{"compound": "KNbO3", "space_group": "Pm-3m", "method": "GGA-PBE", "volume per atom [Å3/atom]": 13, "experiment": "KNbO3 (P4mm): volume 12.98 Å³/atom (diffraction)"}
{"compound": "ordered LaAl0.5Ga0.5O3", "space_group": "P4/mmm", "system": "periodic 2/2 multilayer", "method": "MACE-MPA-0 (machine-learned potential)", "volume per atom [Å3/atom]": 12}
{"compound": "Re3Ga", "space_group": "I4/mmm", "method": "r²SCAN", "volume per atom [Å3/atom]": 15}
{"compound": "ordered Mg0.5Zn0.5SiN2", "space_group": "P3m1", "system": "periodic 2/2 multilayer", "method": "PET-MAD-S 1.6 (machine-learned potential)", "volume per atom [Å3/atom]": 11}
{"compound": "Al2Ga2PAs2Sb", "space_group": "Amm2", "system": "1 + 1 superlattice", "method": "GGA-PBE", "volume per atom [Å3/atom]": 24}
{"compound": "TaNbCN", "space_group": "Pmm2", "system": "periodic 4/4 multilayer", "method": "GGA-PBE", "volume per atom [Å3/atom]": 11}
{"compound": "AgLi2Sb", "space_group": "Fm-3m", "method": "PET-MAD-S 1.6 (machine-learned potential)", "remark": "doubtful: the cell's symmetry or starting geometry may have kept it from a lower structure", "volume per atom [Å3/atom]": 18, "experiment": "AgLi2Sb (F-43m): volume 17.83 Å³/atom (diffraction)"}
{"compound": "PbTiN2", "space_group": "Ima2", "method": "r²SCAN", "volume per atom [Å3/atom]": 16}
{"compound": "Cu2ScAlO4", "space_group": "P-3m1", "system": "periodic 1/1 multilayer", "method": "rigid-ion Morse (force field)", "volume per atom [Å3/atom]": 11}
{"compound": "Ti4Ag2LiCu", "space_group": "P4mm", "system": "periodic 1/1 multilayer", "method": "MACE-MPA-0 (machine-learned potential)", "volume per atom [Å3/atom]": 17}
{"compound": "VSnSe4", "space_group": "P2/m", "method": "PBE+D3(BJ)", "volume per atom [Å3/atom]": 22}
{"compound": "MoSiC2", "space_group": "P63mc", "method": "MACE-MPA-0 (machine-learned potential)", "volume per atom [Å3/atom]": 12}
{"compound": "AgPd", "space_group": "P3m1", "system": "periodic 4/4 multilayer", "method": "GGA-PBE", "volume per atom [Å3/atom]": 17}
{"compound": "CdHgZn2Se2Te2", "space_group": "Pm", "system": "1 + 1 superlattice", "method": "PET-OMat-S (machine-learned potential)", "volume per atom [Å3/atom]": 30}
{"compound": "CuAu-ordered Al0.5Ga0.5As", "space_group": "P-4m2", "method": "GGA-PBEsol", "volume per atom [Å3/atom]": 23}
{"compound": "Ca3Pb", "space_group": "Pm-3m", "method": "GGA-PBEsol", "volume per atom [Å3/atom]": 31}
{"compound": "ordered In0.5Al0.5P0.25As0.75", "space_group": "R3m", "method": "PET-MAD-S 1.6 (machine-learned potential)", "volume per atom [Å3/atom]": 25}
{"compound": "ordered Hg0.5Zn0.5S", "space_group": "P63mc", "method": "PET-OMat-S (machine-learned potential)", "volume per atom [Å3/atom]": 23}
{"compound": "6R-TaSe2", "method": "PBE+D3(BJ)", "volume per atom [Å3/atom]": 21, "experiment": "TaSe2 (P63/mmc): volume 21.67 Å³/atom (diffraction)"}
{"compound": "galena (PbS)", "space_group": "Fm-3m", "method": "MACE-MPA-0 (machine-learned potential)", "volume per atom [Å3/atom]": 27, "experiment": "volume 26.15 Å³/atom (diffraction)"}
{"compound": "Ga3PAsSb", "space_group": "Imm2", "method": "GGA-PBEsol", "volume per atom [Å3/atom]": 24}
{"compound": "InGaAl2N4", "space_group": "P3m1", "system": "1 + 1 superlattice", "method": "PET-OMAD-S+D3(BJ) (machine-learned potential)", "volume per atom [Å3/atom]": 12}
{"compound": "FeWSi2", "space_group": "Amm2", "method": "MACE-MPA-0 (machine-learned potential)", "volume per atom [Å3/atom]": 13}
{"compound": "Tl2AlGaSe2Te2", "space_group": "R3m", "system": "2 + 2 superlattice", "method": "LDA", "volume per atom [Å3/atom]": 29}
{"compound": "CoNiSi4", "space_group": "R-3m", "method": "MACE-MPA-0 (machine-learned potential)", "volume per atom [Å3/atom]": 13}
{"compound": "BaSrZr2O6", "space_group": "Pmma", "system": "2 + 2 superlattice", "method": "rigid-ion Morse (force field)", "volume per atom [Å3/atom]": 15}
{"compound": "rock-salt LiBr", "space_group": "Fm-3m", "method": "revPBE+D3(BJ)", "volume per atom [Å3/atom]": 19, "experiment": "volume 20.81 Å³/atom (diffraction)"}
{"compound": "ScGaInN3", "space_group": "Pc", "system": "periodic 2/2 multilayer", "method": "GGA-PBE", "remark": "doubtful: the cell isn't fully relaxed", "volume per atom [Å3/atom]": 14}
{"compound": "Cd4AsPCl2", "space_group": "Pm", "system": "1 + 1 superlattice", "method": "GGA-PBEsol", "volume per atom [Å3/atom]": 28}
{"compound": "Y4SbBi3", "space_group": "Pm-3m", "method": "PET-OMAD-S+D3(BJ) (machine-learned potential)", "volume per atom [Å3/atom]": 29}
{"compound": "Cd2ZnHgS2Se2", "space_group": "P3m1", "system": "3 + 3 superlattice", "method": "AM05", "volume per atom [Å3/atom]": 26}
{"compound": "PbCdSeTe", "space_group": "R3m", "method": "LDA", "volume per atom [Å3/atom]": 27}